* Ga9Ir2 (space group Pc, monoclinic): r2SCAN meta-GGA (remark: metallic, and in good metals electrons carry most of the heat) B/G ratio 1.82, longitudinal sound velocity 4.52 km/s, transverse sound velocity 2.54 km/s, average sound speed v_avg 2.83 km/s, Debye temperature θD 332 K, κph,min 0.83 W/(m·K); vs lab value: Debye temperature 325 K (Rh2Ga9 type)
* V2O3 (space group P1, triclinic): r2SCAN+U B/G ratio 2.25, longitudinal sound velocity 8.22 km/s, transverse sound velocity 4.34 km/s, average sound speed v_avg 4.85 km/s, Debye temperature θD 678 K, κph,min 2.1 W/(m·K); vs lab value: V2O3 (R-3c): Debye temperature 580 K; V2O3 (α-Al2O3 type (trigonal), R-3c): longitudinal speed of sound 7.517 km/s (single crystal, 273 K, Hill average, ultrasonic pulse), transverse speed of sound 4.058 km/s (single crystal, 273 K, Hill average, ultrasonic pulse)
* Al3Au2CuZr3 (space group P-62m, hexagonal): r2SCAN meta-GGA (remark: metallic, and in good metals electrons carry most of the heat) B/G ratio 1.99, longitudinal sound velocity 5.29 km/s, transverse sound velocity 2.90 km/s, average sound speed v_avg 3.24 km/s, Debye temperature θD 368 K, κph,min 0.90 W/(m·K)
* ZnAuCaBa (space group Amm2, orthorhombic): r2SCAN meta-GGA (remark: metallic, and in good metals electrons carry most of the heat) B/G ratio 2.66, longitudinal sound velocity 2.75 km/s, transverse sound velocity 1.38 km/s, average sound speed v_avg 1.54 km/s, Debye temperature θD 147 K, κph,min 0.31 W/(m·K)
* MnFe3Te4 (space group Cm): r2SCAN meta-GGA B/G ratio 1.75, longitudinal sound velocity 2.91 km/s, transverse sound velocity 1.66 km/s, average sound speed v_avg 1.84 km/s, Debye temperature θD 182 K, κph,min 0.38 W/(m·K)
* Ga3RuNi2Sc3 (space group P-62m, hexagonal): r2SCAN meta-GGA (remark: metallic, and in good metals electrons carry most of the heat) B/G ratio 2.61, longitudinal sound velocity 5.38 km/s, transverse sound velocity 2.71 km/s, average sound speed v_avg 3.04 km/s, Debye temperature θD 361 K, κph,min 0.96 W/(m·K)
* Cs2NaAu3C6N6 (space group P6_3/mmc, hexagonal): r2SCAN meta-GGA B/G ratio 3.04, longitudinal sound velocity 2.29 km/s, transverse sound velocity 1.09 km/s, average sound speed v_avg 1.23 km/s, Debye temperature θD 132 K, κph,min 0.32 W/(m·K)
* BiInPd4 (space group C2/m, monoclinic): r2SCAN meta-GGA (remark: metallic, and in good metals electrons carry most of the heat) B/G ratio 6.10, longitudinal sound velocity 3.62 km/s, transverse sound velocity 1.33 km/s, average sound speed v_avg 1.51 km/s, Debye temperature θD 172 K, κph,min 0.52 W/(m·K)
* Mn2CrTi3P6O24 (space group R3, rhombohedral): r2SCAN+U B/G ratio 2.17, longitudinal sound velocity 8.25 km/s, transverse sound velocity 4.41 km/s, average sound speed v_avg 4.92 km/s, Debye temperature θD 634 K, κph,min 1.8 W/(m·K)
* Ca2Pd4P3 (space group I-4m2): r2SCAN meta-GGA (remark: metallic, and in good metals electrons carry most of the heat) B/G ratio 3.03, longitudinal sound velocity 5.16 km/s, transverse sound velocity 2.47 km/s, average sound speed v_avg 2.77 km/s, Debye temperature θD 316 K, κph,min 0.82 W/(m·K)
* Y5Mg4Ag (space group P4/mmm): r2SCAN meta-GGA (remark: metallic, and in good metals electrons carry most of the heat) B/G ratio 1.90, longitudinal sound velocity 4.49 km/s, transverse sound velocity 2.50 km/s, average sound speed v_avg 2.78 km/s, Debye temperature θD 277 K, κph,min 0.59 W/(m·K)
* HfTiSbAs (space group P63mc): r2SCAN meta-GGA (remark: metallic, and in good metals electrons carry most of the heat) B/G ratio 1.70, longitudinal sound velocity 4.88 km/s, transverse sound velocity 2.80 km/s, average sound speed v_avg 3.11 km/s, Debye temperature θD 339 K, κph,min 0.78 W/(m·K)
* PbFe2P4O14 (space group P-1, triclinic): r2SCAN+U B/G ratio 1.77, longitudinal sound velocity 5.71 km/s, transverse sound velocity 3.24 km/s, average sound speed v_avg 3.60 km/s, Debye temperature θD 464 K, κph,min 1.3 W/(m·K)
* IrScBiO6 (space group P-31c, trigonal): r2SCAN meta-GGA B/G ratio 2.05, longitudinal sound velocity 5.19 km/s, transverse sound velocity 2.82 km/s, average sound speed v_avg 3.15 km/s, Debye temperature θD 397 K, κph,min 1.1 W/(m·K)
* NbTaSe3 (space group P2_1/m, monoclinic): r2SCAN meta-GGA (remark: metallic, and in good metals electrons carry most of the heat) B/G ratio 1.51, longitudinal sound velocity 3.95 km/s, transverse sound velocity 2.34 km/s, average sound speed v_avg 2.60 km/s, Debye temperature θD 282 K, κph,min 0.64 W/(m·K)
* ZnIr2Ti (space group Fm-3m, cubic): r2SCAN meta-GGA (remark: metallic, and in good metals electrons carry most of the heat) B/G ratio 2.10, longitudinal sound velocity 5.27 km/s, transverse sound velocity 2.84 km/s, average sound speed v_avg 3.17 km/s, Debye temperature θD 391 K, κph,min 1.0 W/(m·K)
* Pt7Ga3 (space group C2/m): r2SCAN meta-GGA (remark: metallic, and in good metals electrons carry most of the heat) B/G ratio 3.80, longitudinal sound velocity 4.13 km/s, transverse sound velocity 1.82 km/s, average sound speed v_avg 2.05 km/s, Debye temperature θD 248 K, κph,min 0.71 W/(m·K)
* Sn2Rh2Hf (space group Pmmn, orthorhombic): r2SCAN meta-GGA (remark: metallic, and in good metals electrons carry most of the heat) B/G ratio 3.35, longitudinal sound velocity 4.31 km/s, transverse sound velocity 1.99 km/s, average sound speed v_avg 2.25 km/s, Debye temperature θD 249 K, κph,min 0.64 W/(m·K)
* zinc-blende ZnS (space group F-43m): r2SCAN meta-GGA B/G ratio 2.20, longitudinal sound velocity 5.53 km/s, transverse sound velocity 2.94 km/s, average sound speed v_avg 3.29 km/s, Debye temperature θD 363 K, κph,min 0.87 W/(m·K); vs lab value: longitudinal speed of sound 5.31 km/s (sphalerite, mean value for mineral), transverse speed of sound 2.78 km/s (from the shear modulus and density), Debye temperature 315 K (zincblende)
* weberite-type NbNd3O7 (space group Pnma, orthorhombic): r2SCAN meta-GGA B/G ratio 1.84, longitudinal sound velocity 5.77 km/s, transverse sound velocity 3.24 km/s, average sound speed v_avg 3.60 km/s, Debye temperature θD 439 K, κph,min 1.1 W/(m·K)
* C8H7NO6 (space group P2_1/m, monoclinic): r2SCAN+rVV10 B/G ratio 2.61, longitudinal sound velocity 4.66 km/s, transverse sound velocity 2.35 km/s, average sound speed v_avg 2.63 km/s, Debye temperature θD 373 K, κph,min 1.2 W/(m·K)
* Bi4GaSr4 (space group P4_2/nmc, tetragonal): r2SCAN+rVV10 (remark: metallic, and in good metals electrons carry most of the heat) B/G ratio 2.42, longitudinal sound velocity 2.87 km/s, transverse sound velocity 1.48 km/s, average sound speed v_avg 1.66 km/s, Debye temperature θD 150 K, κph,min 0.30 W/(m·K)
* AuCuLa2 (space group Pmn2_1, orthorhombic): r2SCAN meta-GGA (remark: metallic, and in good metals electrons carry most of the heat) B/G ratio 3.80, longitudinal sound velocity 3.16 km/s, transverse sound velocity 1.39 km/s, average sound speed v_avg 1.57 km/s, Debye temperature θD 157 K, κph,min 0.37 W/(m·K)
* NdCu4Au (space group F-43m): r2SCAN meta-GGA (remark: metallic, and in good metals electrons carry most of the heat) B/G ratio 3.37, longitudinal sound velocity 3.99 km/s, transverse sound velocity 1.84 km/s, average sound speed v_avg 2.08 km/s, Debye temperature θD 249 K, κph,min 0.69 W/(m·K)
* VY3B7 (space group Cmcm, orthorhombic): r2SCAN meta-GGA (remark: metallic, and in good metals electrons carry most of the heat) B/G ratio 1.12, longitudinal sound velocity 8.48 km/s, transverse sound velocity 5.41 km/s, average sound speed v_avg 5.95 km/s, Debye temperature θD 779 K, κph,min 2.1 W/(m·K)
* C15H12N2OS (space group P-1, triclinic): r2SCAN+rVV10 B/G ratio 2.56, longitudinal sound velocity 3.55 km/s, transverse sound velocity 1.80 km/s, average sound speed v_avg 2.02 km/s, Debye temperature θD 282 K, κph,min 0.88 W/(m·K)
* BiAgLa2 (space group P4/mmm, tetragonal): r2SCAN+rVV10 (remark: metallic, and in good metals electrons carry most of the heat) B/G ratio 2.61, longitudinal sound velocity 3.22 km/s, transverse sound velocity 1.62 km/s, average sound speed v_avg 1.82 km/s, Debye temperature θD 174 K, κph,min 0.37 W/(m·K)
* Ni2LaBaSb2 (space group P-3m1, trigonal): r2SCAN+rVV10 (remark: metallic, and in good metals electrons carry most of the heat) B/G ratio 2.37, longitudinal sound velocity 4.04 km/s, transverse sound velocity 2.10 km/s, average sound speed v_avg 2.35 km/s, Debye temperature θD 237 K, κph,min 0.53 W/(m·K)
* Co3Ge (space group Fm-3m): r2SCAN meta-GGA (remark: metallic, and in good metals electrons carry most of the heat) B/G ratio 2.44, longitudinal sound velocity 5.79 km/s, transverse sound velocity 2.98 km/s, average sound speed v_avg 3.34 km/s, Debye temperature θD 443 K, κph,min 1.3 W/(m·K)
* Be12Ti (space group I4/mmm, tetragonal): r2SCAN meta-GGA (remark: metallic, and in good metals electrons carry most of the heat) B/G ratio 0.89, longitudinal sound velocity 11.7 km/s, transverse sound velocity 7.87 km/s, average sound speed v_avg 8.60 km/s, Debye temperature θD 1252 K, κph,min 3.7 W/(m·K); vs lab value: longitudinal speed of sound 11.4 km/s, transverse speed of sound 7.5 km/s
* AlCu2Zr2 (space group Cmmm, orthorhombic): r2SCAN meta-GGA (remark: metallic, and in good metals electrons carry most of the heat) B/G ratio 2.48, longitudinal sound velocity 5.28 km/s, transverse sound velocity 2.70 km/s, average sound speed v_avg 3.03 km/s, Debye temperature θD 352 K, κph,min 0.90 W/(m·K)
* PtNa2Se2 (space group Cmc2_1, orthorhombic): r2SCAN meta-GGA B/G ratio 2.48, longitudinal sound velocity 3.12 km/s, transverse sound velocity 1.60 km/s, average sound speed v_avg 1.79 km/s, Debye temperature θD 189 K, κph,min 0.44 W/(m·K)